{"compound": "monoclinic Sc₃BiSe₄Te₂", "space_group": "Cm, #8", "method": "vdW-DF2", "volume [Å³/atom]": 30.5}
{"compound": "trigonal W₂MoGeC₄", "space_group": "P3m1, #156", "system": "+1% isotropic strain within the (11-20) plane", "method": "AM05", "density of states within about 0.2 eV of the Fermi level [states/eV per atom]": 0.509}
{"compound": "cubic Mn₂CoGa", "space_group": "F-43m, #216", "method": "DFT-r2SCAN", "lattice constant a [Å]": 5.893, "density [g/cm³]": 7.740, "mean distance to the nearest neighbour [Å]": 2.552, "shortest distance from Mn to its first shell of neighbours [Å]": 2.552, "longest distance from Mn to its first shell of neighbours [Å]": 2.552, "experimental value": "a = 5.865 Å (X-ray diffraction)"}
{"compound": "hexagonal KMgSb", "space_group": "P6₃/mmc, #194", "method": "PET-OMat-S (machine-learned potential)", "lowest optical phonon at the zone centre (negative if imaginary) [cm⁻¹]": 41.01}
{"compound": "tetragonal TlAlS₂", "space_group": "I-4m2, #119", "method": "DFT-r2SCAN", "density [g/cm³]": 5.303, "mean distance to the nearest neighbour [Å]": 2.540, "lattice constant a [Å]": 3.662, "lattice constant c [Å]": 13.80, "mean distance from the Tl site to its 16 nearest neighbours [Å]": 3.558}
{"compound": "trigonal Sn₃Se₄Te₂", "space_group": "P3m1, #156", "system": "P = 3 GPa", "method": "HSE06+D3(BJ)", "volume [Å³/atom]": 24.7}
{"compound": "orthorhombic CaPdO₃", "space_group": "Cmcm, #63", "method": "DFT-PBEsol", "elastic Debye temperature [K]": 542.3}
{"compound": "Ba2Eu2InGa3Al4", "space_group": "I4mm", "method": "DFT-r2SCAN", "elastic constant C13 [GPa]": 23.02, "elastic constant C33 [GPa]": 39.29, "elastic constant C44 [GPa]": 22.03, "largest spin moment on one atom [μB]": 6.942, "Poisson's ratio (Hill average)": 0.212, "longitudinal speed of sound in a polycrystal [km/s]": 3.526}
{"compound": "cubic ScZrGa₄", "space_group": "F-43m, #216", "method": "DFT-HSE06", "Poisson's ratio (Hill average)": 0.204, "longitudinal speed of sound in a polycrystal [km/s]": 5.639, "transverse speed of sound in a polycrystal [km/s]": 3.439, "elastic Debye temperature [K]": 438.0}
{"compound": "Y6Pt3AlGa2", "space_group": "C2", "method": "DFT-PBEsol", "volume [Å³/atom]": 22.3}
{"compound": "orthorhombic HfNbMo₂C₄", "space_group": "Cmmm, #65", "method": "PET-MAD-S 1.6 (machine-learned potential)", "lowest optical phonon at the zone centre (negative if imaginary) [cm⁻¹]": -129.0}
{"compound": "Ag2GeS3", "space_group": "Cmc21", "method": "PET-OMat-S (machine-learned potential)", "volume [Å³/atom]": 22.9, "experimental value": "volume = 22.06 Å³/atom (diffraction)"}
{"compound": "orthorhombic Ba₃Ti₂O₇", "space_group": "Fmm2, #42", "system": "-2.25% [010] uniaxial strain", "method": "DFT-PBEsol", "volume [Å³/atom]": 13.9}
{"compound": "tetragonal Ba₃Ti₂S₇", "space_group": "I4/mmm, #139", "system": "P = 1 GPa", "method": "DFT-HSE06", "volume [Å³/atom]": 23.6}
{"compound": "rhombohedral RbLi₂Sb", "space_group": "R-3m, #166", "method": "DFT-PBEsol", "mean electron mass [m_e]": 0.19}
{"compound": "monoclinic ordered NbW₀.₅Mo₀.₅", "space_group": "C2/m, #12", "method": "DFT-HSE06", "density of states within about 0.2 eV of the Fermi level [states/eV per atom]": 0.591, "mean Fermi velocity [10⁵ m/s]": 7.490}
{"compound": "BiAs3S2Te4", "space_group": "R3m", "method": "r²SCAN+D3(BJ)-ATM", "hole mass (harmonic mean over directions) [m_e]": 0.246}
{"compound": "tetragonal Co₂Ni₂GeTi", "space_group": "P4mm, #99", "method": "DFT-r2SCAN", "remark": "doubtful: it relaxed to a cell whose proportions differ from the given one's by over 8%", "theoretical band gap [eV]": 0.00}
{"compound": "ScAsO4", "space_group": "P2/c", "method": "SevenNet-l3i5+D3(BJ) (machine-learned potential)", "lowest optical phonon at the zone centre (negative if imaginary) [cm⁻¹]": 149.4}
{"compound": "LaYPtZn", "space_group": "Amm2", "method": "PET-MAD-S 1.6 (machine-learned potential)", "shear modulus (Hill average) [GPa]": 21.31, "Young's modulus (Hill average) [GPa]": 57.61, "Poisson's ratio (Hill average)": 0.351, "longitudinal speed of sound in a polycrystal [km/s]": 3.348, "transverse speed of sound in a polycrystal [km/s]": 1.602, "elastic Debye temperature [K]": 184.9}
{"compound": "monoclinic Pb₂ZnO₂Br₂", "space_group": "C2/m, #12", "method": "LDA+U", "theoretical band gap [eV]": 2.21}
{"compound": "Sc2Te3", "space_group": "R-3c", "method": "DD-r²SCANH+SOC", "theoretical band gap [eV]": 0.79}
{"compound": "tetragonal LiGa₂Ge", "space_group": "P4/mmm, #123", "method": "DFT-r2SCAN", "remark": "without LO-TO splitting", "top optical phonon [cm-1]": 298}
{"compound": "orthorhombic MgTaAu₂", "space_group": "Pmmm, #47", "method": "MS-B86bl", "density of states within about 0.2 eV of the Fermi level [states/eV per atom]": 0.552, "mean Fermi velocity [10⁵ m/s]": 6.755}